| Formula | Symmetry | Case | measured | Method | Remark | Result |
|---|---|---|---|---|---|---|
| Ti2N2O | P1 | neutral oxygen vacancy (site 1 of 3), 30-atom cell, μ_i = μ_i(pure element) | - | DFT (r2SCAN) | - | E_form 4.67 eV |
| NiTa2O6 | P42/mnm | (001) surface plane, film thickness 13.5 Å | - | hybrid DFT (HSE06) | - | electron affinity 4.27 eV |
| RhPd | P-3m1 | (10-11) surface plane, film thickness 9.1 Å | - | DFT (r2SCAN) | - | work function φ 4.84 eV |
| Sr3Ir4Ga4 | I-42m | - | - | OFR2 | - | D(E) averaged from about 0.4 eV below to about 0.4 eV above E_F 0.554 states/eV per atom |
| UPS | P4/nmm | (100) surface plane, film thickness 7.4 Å | - | DFT (PBEsol) | - | D(E) averaged from about 0.2 eV below to about 0.2 eV above E_F 1.832 states/eV per atom; spin polarization near the Fermi level 89.21 %; maximum local spin moment 1.625 Bohr magnetons |
| Ni3In | P63/mmc | cadmium dopant on an indium site, 1/6 substitution | - | rVV10 | doubtful | net μ_spin per cell 3.687 Bohr magnetons |
| CuO | P42/mmc | lead dopant on a copper site, x_Pb = 12.5% | - | DFT (r2SCAN) | - | c-axis length 5.204 Å; ⟨d⟩ from the doped site to its 4 NNs 2.337 Å; relative change in mean atomic volume 9.081 % |
| ZrW2MoSe3S5 | Pm | - | - | r2SCAN+D3(BJ) | doubtful | k at 589 nm 0.633 |
| BaPbCl4 | P4/mmm | neutral lead vacancy, 24-atom simulation cell | - | CAM-B3LYP | doubtful: the moment doesn't fit the electron count, so bands are partly filled on this k-mesh | calculated largest gap near E_F 4.609 eV; calculated E_LUMO − E_HOMO 0.000 eV; net μ_spin per cell 1.749 Bohr magnetons; maximum local spin moment 0.169 Bohr magnetons |
| ordered In0.25Ga0.375Al0.375P | Pm | neutral gallium on the indium site (site 1 of 2), 32-atom cell, μ_i = μ_i(pure element) | - | hybrid DFT (HSE06) | doubtful: it includes the strain energy of another functional's geometry | E_form -0.41 eV |
| LuRhSn | P31m | neutral Lu-on-Rh antisite (next to 6 Lu and 3 Sn), 27-atom cell | - | DFT (r2SCAN) | - | D(E) averaged from about 0.4 eV below to about 0.4 eV above E_F 0.457 states/eV per atom |
| ScGaO3 | P63/mmc | (10-10) surface plane, film thickness 11.4 Å | - | DFT (PBEsol) | - | electron affinity 3.53 eV |
| Sr2Ta5O9 | P4/mmm | neutral tantalum vacancy (6-fold site), 32-atom cell, μ_i = μ_i(pure element) | - | DFT-LDA | doubtful: it includes the strain energy of another functional's geometry | E_form 5.35 eV |
| Ta2Ni3Ge | P63/mmc | (10-10) surface plane, film thickness 12.6 Å | - | HSE12 | - | work function φ 4.25 eV |
| CsZnInCl6 | P312 | (11-20) surface, 12.9 Å film | - | BEEF-vdW | - | calculated electronic band gap 3.48 eV |
| PdFeCl4 | I-4 | Cr substituting for Fe, 1 in 4 | - | PBEsol+SOC | doubtful: the moment doesn't fit the electron count, so bands are partly filled on this k-mesh | net μ_spin per cell 14.46 Bohr magnetons; maximum local spin moment 3.487 Bohr magnetons; maximum on-site orbital magnetic moment (absolute value) 0.092 Bohr magnetons |
| Pd3Ni | C2/m | - | - | DFT (PBEsol) | - | lattice parameter a 5.357 Å; unit-cell parameter b 5.356 Å; c-axis length 8.071 Å |
| NaLi2InF6 | R3 | magnesium dopant on a lithium site (site 1 of 2), 1/8 substitution | - | hybrid DFT (HSE06) | - | substitution energy 1.00 eV |
| Zr2TiIr2In3 | Amm2 | (010) surface plane, film thickness 12.9 Å | - | r2SCAN+SOC | doubtful: it includes the strain energy of another functional's geometry | surface energy per unit area 1.82 J/m^2 |
| Al5N4P | I-4m2 | neutral phosphorus vacancy, 50-atom cell, μ_i = μ_i(pure element) | - | DFT-LDA | doubtful: it includes the strain energy of another functional's geometry | E_form -0.33 eV |
| Fe5Ni6Si | C2/m | neutral nickel vacancy (next to 7 Fe, 4 Ni and 1 Si), 24-atom cell, μ_i = μ_i(pure element) | - | hybrid DFT (HSE06) | doubtful: it includes the strain energy of another functional's geometry | E_form 1.78 eV |
| 2Ha-TaSe2 | - | magnesium dopant on a tantalum site, 1/8 substitution | - | SG4 | doubtful: it includes the strain energy of another functional's geometry | substitution energy 1.88 eV |
| Ti3N | R-3c | (10-10) surface plane, film thickness 4.4 Å | - | hybrid DFT (HSE06) | doubtful: it includes the strain energy of another functional's geometry | surface energy per unit area 2.45 J/m^2 |
| Fe2PdNi6 | - | slab cut parallel to the (001) plane, ca. 7 Å thick, in the ordered crystal's own setting | - | hybrid DFT (HSE06) | doubtful: the cells may be in different spin or electronic states, so their differences needn't come from the stated change | D(E) averaged from about 0.2 eV below to about 0.2 eV above E_F 0.263 states/eV per atom; spin polarization near the Fermi level -8.95 %; maximum local spin moment 3.426 Bohr magnetons |
| Ta3Ti2V2C7 | R-3m | F substituting for C (next to 6 Ta), 14.3% F | - | r2SCAN-L | - | D(E) averaged from about 0.4 eV below to about 0.4 eV above E_F 0.421 states/eV per atom |
| LaPtNi2Pd2 | Cmmm | - | - | hybrid DFT (HSE06) | - | calculated electronic band gap 0.00 eV |
| Ba2BiTaO6 | R-3 | iridium dopant on a tantalum site, 1/4 substitution | Ba2BiTaO6 (R-3): band gap 3.2 eV (film, 40 nm, optical absorption) | hybrid DFT (HSE06) | doubtful | calculated largest gap near E_F 1.299 eV |
| Cu3AlTe4 | P-43m | tin dopant on an aluminum site, 1/4 substitution | - | HSEsol | - | D(E) averaged from about 0.4 eV below to about 0.4 eV above E_F 0.398 states/eV per atom |
| Mn4FeNi15 | P4/mmm | - | - | DFT (PBEsol) | - | elastic modulus C13 164.6 GPa; elastic modulus C33 301.1 GPa; elastic modulus C44 153.2 GPa; maximum local spin moment 3.135 Bohr magnetons; Hill-averaged Poisson ratio 0.277 |
| Ba2SrReO6 | C2/m | neutral Cu interstitial, 30-atom cell | - | hybrid DFT (HSE06) | - | D(E) averaged from about 0.4 eV below to about 0.4 eV above E_F 0.106 states/eV per atom |
| NbAuSe2 | P63/mmc | - | - | vdW-DF3-opt2 | doubtful: it includes the strain energy of another functional's geometry | E_form -0.58 eV per atom |
| InAu3Sn3 | R-3 | (0001) surface plane, film thickness 11.9 Å | - | hybrid DFT (HSE06) | doubtful: it includes the strain energy of another functional's geometry | surface energy per unit area 0.33 J/m^2 |